Calculated properties

Calculations on tin incorporated on the tellurium sublattice in ZnTe in P6_422 (substituted fraction x = 1/12) with HSE06 yield a theoretical largest spacing between adjacent energy levels near the Fermi level of 0.802 eV and a theoretical electronic gap between occupied and empty levels of 0.000 eV. Experimentally, undoped ZnTe (phase not stated) has a band gap of 2.26 eV (300 K, direct; zincblende and wurtzite not distinguished).

Calculations on Co substituting for Cr in Na2ScCrSe4 in P2/m (1 in 4) with PBEsol (remark: doubtful) yield a theoretical largest spacing between adjacent energy levels near the Fermi level of 0.360 eV.

With HSE06, we obtain for a neutral tellurium vacancy in Ga2Se2Te in Cc (periodic cell with 40 atoms) a theoretical largest spacing between adjacent energy levels near the Fermi level of 1.682 eV and a theoretical electronic gap between occupied and empty levels of 1.682 eV.

Calculations on a neutral interstitial argon atom in TiCsO6I in P312 (periodic cell with 27 atoms) with HSEsol yield a theoretical largest spacing between adjacent energy levels near the Fermi level of 3.634 eV and a theoretical electronic gap between occupied and empty levels of 3.634 eV.

With PBEsol, we obtain for a neutral silver vacancy (site 2 of 2) in TaAg3Se2Te2 in Cmm2 (periodic cell with 32 atoms) a theoretical largest spacing between adjacent energy levels near the Fermi level of 1.252 eV and a theoretical electronic gap between occupied and empty levels of 0.000 eV.

Calculations on P substituting for O (4-fold site) in M-type LuTaO4 in C2/c (3.12% P) with HSE06 yield a theoretical largest spacing between adjacent energy levels near the Fermi level of 1.757 eV, a theoretical electronic gap between occupied and empty levels of 1.744 eV, a net spin magnetic moment per cell of 1 Bohr magnetons and a highest spin magnetic moment among all atomic sites of 0.432 Bohr magnetons.

Calculations on iron incorporated on the hafnium sublattice in t-HfO2 (Fe doping level: 12.5%) with Hartree-Fock yield a theoretical largest spacing between adjacent energy levels near the Fermi level of 7.282 eV and a theoretical electronic gap between occupied and empty levels of 5.627 eV. When HfO2 (phase not stated) is measured, the band gap is 6.0 eV (gate dielectric).

With BLYP, we obtain for indium incorporated on the mercury sublattice in wurtz-stannite HgCu2SiS4 (substituted fraction x = 1/4) a theoretical largest spacing between adjacent energy levels near the Fermi level of 0.518 eV and a theoretical electronic gap between occupied and empty levels of 0.000 eV.

Calculations on In2CuAsS2 in I-4m2 with HSE06 yield a theoretical largest spacing between adjacent energy levels near the Fermi level of 0.718 eV and a theoretical electronic gap between occupied and empty levels of 0.718 eV.

Calculations on K substituting for Ba (site 2 of 2) in BaSb in P-62m (1 in 18) with PBEsol yield a theoretical largest spacing between adjacent energy levels near the Fermi level of 0.206 eV and a theoretical electronic gap between occupied and empty levels of 0.000 eV.

With HSE06, we obtain for α-Si3N4 in P31c a theoretical largest spacing between adjacent energy levels near the Fermi level of 6.141 eV and a theoretical electronic gap between occupied and empty levels of 6.141 eV. Experimentally, Si3N4 (P31c) has an optical gap of 5.6 eV (powder, diffuse reflectance edge).

With HSE06, we obtain for bromine incorporated on the phosphorus sublattice in zinc-blende BP in F-43m (substituted fraction x = 1/27) (remark: doubtful: the moment doesn't fit the electron count, so bands are partly filled on this k-mesh) a theoretical largest spacing between adjacent energy levels near the Fermi level of 0.987 eV, a theoretical electronic gap between occupied and empty levels of 0.000 eV, a net spin magnetic moment per cell of 0.750 Bohr magnetons and a highest spin magnetic moment among all atomic sites of 0.033 Bohr magnetons. When undoped BP (zinc blende, F-43m) is measured, the band gap is 2.0 eV.

Calculations on tin incorporated on the phosphorus sublattice (site 4 of 5) in Al2In4P5Sb in P1 (substituted fraction x = 1/10) with DD-r2SCANH (remark: doubtful: a missing or small moment may come from starting with too little spin, or none) yield a theoretical largest spacing between adjacent energy levels near the Fermi level of 0.713 eV, a net spin magnetic moment per cell of 0.000 Bohr magnetons and a highest spin magnetic moment among all atomic sites of 0.000 Bohr magnetons.

With B3PW91, we obtain for a neutral palladium vacancy in Pd3CaS4 in Pm-3n (periodic cell with 32 atoms) a theoretical largest spacing between adjacent energy levels near the Fermi level of 0.406 eV and a theoretical electronic gap between occupied and empty levels of 0.406 eV.

Calculations on phosphorus incorporated on the tellurium sublattice (site 1 of 3) in Cd5MgTe6 in P-4m2 (substituted fraction x = 1/12) with PBEsol yield a theoretical largest spacing between adjacent energy levels near the Fermi level of 0.865 eV and a theoretical electronic gap between occupied and empty levels of 0.000 eV.

Calculations on a neutral S-on-Te antisite in MgZn5S5Te in P3m1 (48-atom cell) with DD-r2SCANH yield a theoretical largest spacing between adjacent energy levels near the Fermi level of 2.173 eV and a theoretical electronic gap between occupied and empty levels of 2.173 eV.

Calculations on hydrogen incorporated on the fluorine sublattice in SrPO3F in P2_1/c (substituted fraction x = 1/4) with PBEsol yield a theoretical largest spacing between adjacent energy levels near the Fermi level of 5.669 eV and a theoretical electronic gap between occupied and empty levels of 5.669 eV.

Calculations on a neutral oxygen vacancy (next to 3 V) in V2SrO5 in P2_1/m (periodic cell with 32 atoms) with HSE06 yield a theoretical largest spacing between adjacent energy levels near the Fermi level of 2.225 eV, a theoretical electronic gap between occupied and empty levels of 2.225 eV, a net spin magnetic moment per cell of 0.000 Bohr magnetons and a highest spin magnetic moment among all atomic sites of 0.777 Bohr magnetons.

Calculations on chlorine incorporated on the sulfur sublattice in CdMgSTe in I2_12_12_1 (substituted fraction x = 1/8) with AM05 yield a theoretical largest spacing between adjacent energy levels near the Fermi level of 1.225 eV and a theoretical electronic gap between occupied and empty levels of 0.000 eV.

With r²SCAN, we obtain for gold incorporated on the mercury sublattice in HgRb6S4 in P6_3mc (substituted fraction x = 1/4) a theoretical largest spacing between adjacent energy levels near the Fermi level of 1.214 eV and a theoretical electronic gap between occupied and empty levels of 0.148 eV.

With r²SCAN, we obtain for InTl2YBr6 in R3 a theoretical largest spacing between adjacent energy levels near the Fermi level of 3.347 eV and a theoretical electronic gap between occupied and empty levels of 3.347 eV.

Calculations on germanium incorporated on the tantalum sublattice in VTaO5 in Pnma (substituted fraction x = 1/4) with HSE06 yield a theoretical largest spacing between adjacent energy levels near the Fermi level of 3.372 eV and a theoretical electronic gap between occupied and empty levels of 0.000 eV.

Calculations on carbon incorporated on the nitrogen sublattice (site 5 of 6) in WBaN3 in P1 (substituted fraction x = 1/18) with DD-r2SCANH yield a theoretical largest spacing between adjacent energy levels near the Fermi level of 1.351 eV, a theoretical electronic gap between occupied and empty levels of 1.351 eV, a net spin magnetic moment per cell of 1 Bohr magnetons and a highest spin magnetic moment among all atomic sites of 0.177 Bohr magnetons.

With r²SCAN, we obtain for Li6CuB4O10 in P1 a theoretical largest spacing between adjacent energy levels near the Fermi level of 2.549 eV and a theoretical electronic gap between occupied and empty levels of 1.845 eV.